GaAlP2 (P3m1) | PBE+D3(BJ) | atomic volume 20.2 A^3/atom
rhombohedral In4GaAl2P7 (R3m), ε_[0001] = -1%, uniaxial | GFN1-xTB (tight binding) | atomic volume 24.1 A^3/atom
hexagonal NiBNP (P-6m2), biaxial ε∥ = +1.2%, (0001) plane | LDA | atomic volume 12.6 A^3/atom
orthorhombic GeSiCSn (Pmm2) | RPBE | atomic volume 19.6 A^3/atom
hexagonal SrHg2 (P6/mmm) | PBEsol | atomic volume 27.8 A^3/atom [observed: volume 27.13 Å³/atom (diffraction)]
CuAu-ordered InGaSb2 (P-4m2), -2.4% uniaxial strain along [100] | PBE | atomic volume 33.3 A^3/atom
monoclinic Ge4S2SeTe (Pm) | LDA | atomic volume 21.3 A^3/atom
trigonal PbHgSSe (P3m1) | PET-MAD-S 1.6 (machine-learned potential) | atomic volume 32.6 A^3/atom
PbZn4SeTe4 (R3m) | r²SCAN | atomic volume 30.2 A^3/atom
hexagonal VMoN2 (P-6m2), biaxial ε∥ = -1.5%, (0001) plane | r²SCAN | atomic volume 9.1 A^3/atom
AgLi3H8N4 (I-4) | PBEsol | atomic volume 8.2 A^3/atom
trigonal TaNbN (P3m1) | PET-OMat-S (machine-learned potential) | atomic volume 13.7 A^3/atom
Mg2SnGeO6 (R3) | PBE | atomic volume 10.7 A^3/atom
monoclinic In5AlN6 (Cm), ε_[100] = +1.5%, uniaxial | LDA | atomic volume 14.5 A^3/atom
monoclinic Na4SiGeO6 (Cm), at p = 3 GPa | PBEsol+D3(BJ)-ATM | atomic volume 12.5 A^3/atom
rhombohedral HfNbCN (R3m), ε_[1-100] = +3%, uniaxial | LDA | atomic volume 11.2 A^3/atom
monoclinic Au2ZnSnSe4 (C2) | PBEsol | atomic volume 25.5 A^3/atom
rutile SnO2, biaxial ε∥ = +1%, (001) plane | PBE | atomic volume 12.8 A^3/atom [observed: unstrained SnO2 (P42/mnm): volume 11.92 Å³/atom (diffraction)]
orthorhombic PbNi2O3 (Cmmm) | r²SCAN | atomic volume 13.5 A^3/atom
Mg2CdZnO4 (P4/mmm), +3% biaxial strain in the (001) plane | LDA | atomic volume 10.7 A^3/atom
BaZnSe2 (P3m1), at 0.5 GPa | AM05 | atomic volume 32.8 A^3/atom
tetragonal CdHgNi4O8 (I-4m2) | PBE | atomic volume 11.4 A^3/atom
cubic CsPbBr3 (Pm-3m) | CHGNet 0.3.0 (machine-learned potential) | atomic volume 43.8 A^3/atom [observed: volume 40.45 Å³/atom (diffraction)]
NaCl | PET-OMAD-S (machine-learned potential) | atomic volume 22.1 A^3/atom [observed: volume 22.42 Å³/atom (295 K, diffraction)]